{"formula": "Na₃AlF₆ (sodium aluminum fluoride)", "sg": "P2₁/c, monoclinic", "xc": "rev-vdW-DF2", "V/N [Å3/atom]": 11.9, "experiment": "volume 11.74 Å³/atom (diffraction)"}